AM05 gives TiTaSiGe in Pmmm (-4.5% biaxial strain in the (001) plane) (remark: doubtful: the average over energy may be far from the value at the Fermi level itself, and can even change the other way) a density of states within about 0.2 eV of the Fermi level of 0.528 states/eV per atom.

LDA gives ScSe in Fm-3m (fixed ScS cell) a density of states within about 0.2 eV of the Fermi level of 0.451 states/eV per atom, a mean Fermi velocity of 8.106 10⁵ m/s, a shear modulus (Hill average) of 72.19 GPa, a Young's modulus (Hill average) of 190.3 GPa, an elastic constant C11 of 438.2 GPa and an elastic constant C12 of 42.29 GPa.

PBE predicts that Hf5Nb in Pmm2 has a density of states within about 0.2 eV of the Fermi level of 0.879 states/eV per atom.

LDA predicts that Zr2Nb3C2N3 in R3m has a density of states within about 0.2 eV of the Fermi level of 0.340 states/eV per atom.

LAK predicts that In2NAs in P3m1 has a density of states within about 0.2 eV of the Fermi level of 0.160 states/eV per atom.

revPBE predicts that Ta3NbC2N2 in P3m1 (+2% uniaxial strain along [0001]) has a density of states within about 0.2 eV of the Fermi level of 0.586 states/eV per atom.

LDA gives Fe6GaSb in P-6m2 (alternating spin-up and spin-down (0001) planes) a density of states within about 0.2 eV of the Fermi level of 1.317 states/eV per atom, a spin polarisation near the Fermi level of 6.96 % and a largest spin moment on one atom of 1.875 μB.

PW91 gives a sheet of NiO (+2% biaxial strain in its plane) a density of states within about 0.2 eV of the Fermi level of 0.672 states/eV per atom, a spin polarisation near the Fermi level of -51.01 % and a largest spin moment on one atom of 1.013 μB.

PBEsol gives CrB-type CaSi (-3% strain along the [010] axis, no transverse cell relaxation) a density of states within about 0.2 eV of the Fermi level of 0.429 states/eV per atom, a mean Fermi velocity of 3.513 10⁵ m/s, an energy relative to the unstrained cell of 7.069 meV/atom and a uniaxial stress, positive in tension of -3.596 GPa.

BLYP predicts that hcp Sn (1.5 GPa) has a density of states within about 0.2 eV of the Fermi level of 0.612 states/eV per atom.

PBEsol predicts that FePtPdNi in Pmmm ([001] axis strained uniaxially by +2%) has a density of states within about 0.2 eV of the Fermi level of 0.819 states/eV per atom, a mean Fermi velocity of 3.076 10⁵ m/s, a spin polarisation near the Fermi level of -58.36 % and a largest spin moment on one atom of 3.285 μB.

PBEsol gives TaW4Mo3 in Cmmm ([010] axis strained uniaxially by -1%) a density of states within about 0.2 eV of the Fermi level of 0.463 states/eV per atom, an energy relative to the unstrained cell of 1.745 meV/atom and a uniaxial stress, positive in tension of -3.500 GPa.

PBE predicts that hcp Tc in P63/mmc (+1.2% uniaxial strain along [1-100]) has a density of states within about 0.2 eV of the Fermi level of 1.049 states/eV per atom, a mean Fermi velocity of 4.781 10⁵ m/s, an energy relative to the unstrained cell of 2.390 meV/atom and a uniaxial stress, positive in tension of 4.038 GPa.

WC gives HfZr2TiSi4 in Pm ((001) plane strained biaxially by +3%) a density of states within about 0.2 eV of the Fermi level of 0.291 states/eV per atom.

PBE predicts that Ta2Nb3P5 in R-3m has a density of states within about 0.2 eV of the Fermi level of 0.688 states/eV per atom.

AM05 gives rutile FeF2 in P42/mnm (fixed MnF2 cell) a density of states within about 0.2 eV of the Fermi level of 1.672 states/eV per atom, a spin polarisation near the Fermi level of -100 % and a largest spin moment on one atom of 3.699 μB. In experiments on unstrained FeF2 (rutile, P42/mnm), the ordered moment is 4.05 μB (powder, for Fe, neutron diffraction).

r2SCAN gives NbWO5 in I4mm a density of states within about 0.2 eV of the Fermi level of 0.279 states/eV per atom.

PBE gives Ti3VSi4 in Pmmm (+2.4% uniaxial strain along [100]) a density of states within about 0.2 eV of the Fermi level of 0.671 states/eV per atom.

LAK predicts that TiVCN in R3m has a density of states within about 0.2 eV of the Fermi level of 0.396 states/eV per atom and a mean Fermi velocity of 4.511 10⁵ m/s.

RPBE gives ZrMoS4 in P-6m2 ([11-20] axis strained uniaxially by +0.75%) (remark: doubtful) a density of states within about 0.2 eV of the Fermi level of 0.169 states/eV per atom.

PBE+D2 gives Ti2Ag in I4/mmm (4.5 GPa) a density of states within about 0.2 eV of the Fermi level of 0.726 states/eV per atom and a mean Fermi velocity of 3.297 10⁵ m/s.

PBEsol+D3(BJ) gives InGa2Bi3 in P3m1 (1.5 GPa) a density of states within about 0.2 eV of the Fermi level of 0.104 states/eV per atom.

revPBE predicts that ZrWSiN in R3m has a density of states within about 0.2 eV of the Fermi level of 0.610 states/eV per atom and a mean Fermi velocity of 3.540 10⁵ m/s.

rev-vdW-DF2 predicts that Pt2Se3Te in P3m1 ((0001) plane strained biaxially by -0.8%) has a density of states within about 0.2 eV of the Fermi level of 0.548 states/eV per atom, an energy relative to the unstrained cell of 1.046 meV/atom and a mean in-plane stress, positive in tension of -0.996 GPa.

rev-vdW-DF2 predicts that WVSeTe3 in P3m1 (-1.2% biaxial strain in the (0001) plane) has a density of states within about 0.2 eV of the Fermi level of 0.327 states/eV per atom, a spin polarisation near the Fermi level of -10.87 %, a largest spin moment on one atom of 0.786 μB, an energy relative to the unstrained cell of 3.436 meV/atom and a mean in-plane stress, positive in tension of -1.805 GPa.

PBEsol gives BP in P63/mmc a density of states within about 0.2 eV of the Fermi level of 0.263 states/eV per atom, a mean Fermi velocity of 10.47 10⁵ m/s and an energy relative to the zinc blende structure of 1114 meV/atom.

PBEsol predicts that Zn2TeSe in R-3m has a density of states within about 0.2 eV of the Fermi level of 0.314 states/eV per atom and a mean Fermi velocity of 6.285 10⁵ m/s.

revPBE predicts that AgAl3 in Pm-3m has a density of states within about 0.2 eV of the Fermi level of 0.342 states/eV per atom and a mean Fermi velocity of 12.93 10⁵ m/s.

PBE gives Pt a density of states within about 0.2 eV of the Fermi level of 1.865 states/eV per atom and a mean Fermi velocity of 4.139 10⁵ m/s.

PBE+D3(BJ) predicts that Bi3Se4 in R-3m has a density of states within about 0.2 eV of the Fermi level of 0.397 states/eV per atom.

SCAN gives anti-CdI2-type Ti2O in P-3m1 a density of states within about 0.2 eV of the Fermi level of 0.340 states/eV per atom.

PBE predicts that WRu2Co3 in P3m1 has a density of states within about 0.2 eV of the Fermi level of 1.113 states/eV per atom, a spin polarisation near the Fermi level of -4.01 % and a largest spin moment on one atom of 1.356 μB.